Simulation summary

Within r²SCAN, hexagonal ordered Sr0.5Ca0.5Tl7 (P-6m2) is found to have a calculated bandgap energy of 0.0 eV. monoclinic AgLi4Cl5 (C2/m) was studied in a fit to the RPA's screening (on r²SCAN's bands), where its screening wave vector equals 1.31 Å⁻¹. Within r²SCAN, hexagonal MgBC (P-6m2) is found to have a net magnetization of 0.0 Bohr magnetons per atom. Within r²SCAN, orthorhombic NdV2O9I (Pbcm) is found to have a total (electronic + ionic) dielectric constant of 14. Within r²SCAN with independent particles and r²SCAN's gap, where absorption reaches 1 per μm, tetragonal ordered Mg0.5Cd0.5SnP2 (I-4) is found to have an optical absorption edge taken at α = 1 μm⁻¹ of 1.42 eV. BaCu2Se2 (Pnma) (temperature: 300) was studied in self-consistent phonons (a learned potential corrected by r²SCAN, on DFT's structure as the potential relaxed it when warm), where its static ω_min in the supercell (SCPH, r2SCAN-corrected ML potential, T = 300 K) equals 28 cm⁻¹, its static-limit frequency of the lowest-lying mode that doubles the unit cell, from SCPH at 300 K with a machine-learned potential corrected to the r2SCAN level equals 28 cm⁻¹, its static frequency of the lowest Γ-point optical phonon at 300 K from SCPH with an r2SCAN-corrected potential equals 41 cm⁻¹, its vibrational anharmonicity σ at 300 K calculated by SCPH with an r2SCAN-corrected machine-learning force field equals 0.38, its SCPH atomic volume at 300 K using an r2SCAN-corrected potential equals 22.10 Å3/atom and its SCPH lattice vibrational free energy at 300 K (r2SCAN-corrected machine-learned force field) equals -51.4 meV atom⁻¹. In the lab, BaCu2Se2 (Pnma) shows a volume of 21.75 Å³/atom (diffraction). tetragonal Pt2Mg2LiGe2 (P-4m2) (wavelength: 633, thickness: 10) was studied in GGA-PBEsol, where its smallest principal plasma frequency ħω_p equals 6.12 eV, its photon-energy span of the optically clear window above the lowest-lying plasmon mode equals 0.00 eV, its reflectance R at λ = 633 nm equals 74 %, its plasmonic quality factor −ε_1/ε_2 at 633 nm equals 1.95, its L* equals 72 and its colour coordinate a* equals 32. cubic CaH (Fm-3m) was studied in r²SCAN, where its V/N equals 17 Å3/atom. Within r²SCAN+rVV10, averaged at 300 K, tetragonal MgCsP (P4/nmm) is found to have a mean hole effective mass m_h* of 1.05 m_e. rhombohedral RbGeBr3 (R3c) was studied in r²SCAN+rVV10, where its V/N equals 34 Å3/atom. In experiments on RbGeBr3 (Pna21), the volume is 34.80 Å³/atom (diffraction). Within HSE06, trigonal CoLiS2 (P-3m1) is found to have a calculated bandgap energy of 1.8 eV. monoclinic TiMgRb2O4 (Cc) was studied in HSE06, where its calculated direct gap E_g^dir equals 5.58 eV. tetragonal Ti2Nd2O7 (I4/mmm) was studied in r²SCAN (remark: 4f levels left out), where its calculated bandgap energy equals 1.8 eV. Within r²SCAN+rVV10, trigonal AlGa2O2 (P-3m1) is found to have a net magnetization of 0.0 Bohr magnetons per atom. rhombohedral AsPSe3 (R3m) was studied in r²SCAN+rVV10 with independent particles and HSE06's gap, at long wavelengths, where its independent-particle birefringence Δn in the long-wavelength limit equals 0.936 and its zero-frequency IPA refractive index n(0) equals 5.81. Within HSE06+D3, AgHg2Te2I (Imm2) is found to have a calculated direct gap E_g^dir of 0.91 eV, a crystal density of 7.34 g/cm3 and an energy relative to the most stable decomposition products of 26 meV atom⁻¹. Within r²SCAN+rVV10, cubic ordered KBr0.75Cl0.25 (Pm-3m) is found to have a net magnetization of 0.0 Bohr magnetons per atom. Within HSE06, tetrarooseveltite (BiAsO4) is found to have a calculated direct gap E_g^dir of 4.59 eV, a calculated fundamental gap including spin–orbit effects of 3.87 eV, a crystal density of 7.63 g/cm3 and an energy relative to the most stable decomposition products of 17 meV atom⁻¹. Measurements on it find a density of 7.64 g/cm³ (tetrarooseveltite, scheelite type, from X-ray cell). Within r²SCAN+rVV10, monoclinic RaAsS3 (C2/m) is found to have a formation enthalpy of -1.1 eV per atom. Within anisotropic Eliashberg theory in PBEsol, ScRhH (P4/mmm) is found to have an anisotropic Eliashberg T_c of 0.0 K. trigonal ScYSe2 (P-3m1) was studied in GGA-PBEsol, where its formation enthalpy equals -1.7 eV per atom. LiCaCu2N2 (P-4m2) was studied in r²SCAN (remark: the magnetic order is undecided), where its net magnetization equals 0.2 Bohr magnetons per atom. Within r²SCAN, cubic La2Ba2Sb3 (I213) is found to have a formation enthalpy of -1.3 eV per atom. TlI-type AgCl (Cmcm) was studied in HSE06, where its calculated bandgap energy equals 1.9 eV. When AgCl (NaCl-type, Fm-3m) is measured, the band gap is 3.25 eV (single crystal, indirect, optical absorption). orthorhombic Co3CuO4 (Cmce) was studied in r²SCAN+U, where its V/N equals 10 Å3/atom. chalcopyrite CdSiAs2 (I-42d) (gap: HSE06, wavelength: 589, thickness: 500) was studied in r²SCAN+rVV10 with independent particles and HSE06's gap, at 589 nm, where its n(589 nm) equals 3.89 and its birefringence at 589 nm equals 0.021. Within r²SCAN+rVV10, La7Lu (P63/mmc) is found to have a crystal density of 6.80 g/cm3, an energy of cohesion of 4.27 eV per atom and a DOS(E_F) of 1.36 per eV per atom. HfOsSi (P-62m) was studied in rev-vdW-DF2, where its V/N equals 16 Å3/atom. Within r²SCAN, cubic AgLi2Sb (F-43m) is found to have a crystal density of 5.58 g/cm3, an energy relative to the most stable decomposition products of -7 meV atom⁻¹ and an energy of cohesion of 2.64 eV per atom. Within AMSET without the carriers' screening of phonons (r²SCAN's bands fitted to HSE06's, with spin-orbit coupling), orthorhombic ordered GeSb0.5P1.5 (Pnma) (temperature: 300, bands: hse06, carriers: holes, doping: 19) is found to have a 1/τ_POP (holes, pure crystal, 300 K) of 7.4 per ps and a Seebeck coefficient calculated with AMSET at 300 K and a hole concentration of 10¹⁹ cm⁻³ of 303 μV K⁻¹. Within r²SCAN+rVV10, Nb5B8Cl2 (P-3m1) is found to have an energy relative to the most stable decomposition products of 46 meV atom⁻¹. rhombohedral RbGeCl3 (R3c) was studied in r²SCAN+rVV10, where its net magnetization equals 0.0 Bohr magnetons per atom.